First-principles data

## ScZr2Sn in Cmcm
r2SCAN results
volume: 24 Å³/atom

## In3Te4 in R-3m
r²SCAN+rVV10 results
volume: 35 Å³/atom

## orthorhombic CoTe2 in Pnnm, orthorhombic
r2SCAN results
volume: 22 Å³/atom
measured: volume = 21.60 Å³/atom (diffraction)

## KLuSe2 in R-3m
r2SCAN results
volume: 28 Å³/atom

## monoclinic N8S16As7F48P in C2/m, monoclinic
rev-vdW-DF2 results
volume: 16 Å³/atom

## orthorhombic ordered Cd0.75Zn0.25S in Pmn21, orthorhombic
HSE06 results
volume: 24 Å³/atom

## cubic AgS2 in Pa-3, cubic
r2SCAN results
volume: 20 Å³/atom

## cubic SnTl2Cl6 in Fm-3m, cubic
HSE06+D3 results
volume: 29 Å³/atom
measured: volume = 27.53 Å³/atom (diffraction)

## Y15VO16(O2)8 in Cm
r2SCAN results
volume: 13 Å³/atom

## monoclinic CuSm2Ge2O8 in Cm, monoclinic
r2SCAN results
volume: 12 Å³/atom

## rhombohedral Co12NdB6 in R-3m, rhombohedral
r2SCAN results
volume: 10 Å³/atom

## orthorhombic GaMnRbF6 in Pnma, orthorhombic
r2SCAN results
volume: 15 Å³/atom

## cubic Ni7Si in Fm-3m, cubic
r2SCAN results
volume: 10 Å³/atom

## orthorhombic TiBaN2 in Cmce, orthorhombic
r2SCAN results
volume: 18 Å³/atom

## tetragonal Cu2CaO4 in I41/a, tetragonal
HSE06 results
volume: 11 Å³/atom

## tetragonal GaNi4La2Si3 in P4mm, tetragonal, ISPIN = 1
r2SCAN results
volume: 17 Å³/atom

## Rh3ZnAl2 in P4/mmm
r2SCAN results
volume: 13 Å³/atom

## orthorhombic Au3LaSi2 in Cmcm, orthorhombic
r²SCAN+rVV10 results
volume: 19 Å³/atom

## monoclinic ZnCu2SiTe2S2 in C2, monoclinic
HSE06 results
volume: 22 Å³/atom

## B2 CoHf in Pm-3m, cubic
r2SCAN results
volume: 16 Å³/atom
measured: volume = 15.84 Å³/atom (diffraction)

## AuCu3-type UGe3 in Pm-3m, cubic
r2SCAN results
volume: 19 Å³/atom
measured: volume = 18.60 Å³/atom (diffraction)

## trigonal GeAs4Se4 in P-3m1, trigonal
r²SCAN+rVV10 results
volume: 23 Å³/atom

## orthorhombic Ni5Fe7 in Cmmm, orthorhombic
r2SCAN results
volume: 11 Å³/atom

## paraelectric NbLiO3
r²SCAN+rVV10 results
volume: 11 Å³/atom
measured: volume = 10.29 Å³/atom (diffraction)

## monoclinic Cd2Ca2P3 in C2/m, monoclinic
r2SCAN results
volume: 22 Å³/atom

## cubic TiSc3O6 in Ia-3, cubic
r²SCAN+rVV10 results
volume: 12 Å³/atom

## hexagonal Ga3Cu2Sr in P6/mmm, hexagonal
r²SCAN+rVV10 results
volume: 17 Å³/atom

## trigonal AlGeO3 in P-31m, trigonal
r2SCAN results
volume: 12 Å³/atom

## rhombohedral PbZrO3 in R3m
r2SCAN results
volume: 15 Å³/atom
measured: PbZrO3 (Pbam): volume = 14.25 Å³/atom (300 K, diffraction)

## trigonal ordered Mg0.2Zn0.8Se in P3m1, trigonal
HSE06 results
volume: 24 Å³/atom

## tetragonal AgSrTeF in P4/nmm, tetragonal
r2SCAN results
volume: 23 Å³/atom

## tetragonal ordered MgTe0.8S0.2 in I-4m2, tetragonal
r²SCAN+rVV10 results
volume: 31 Å³/atom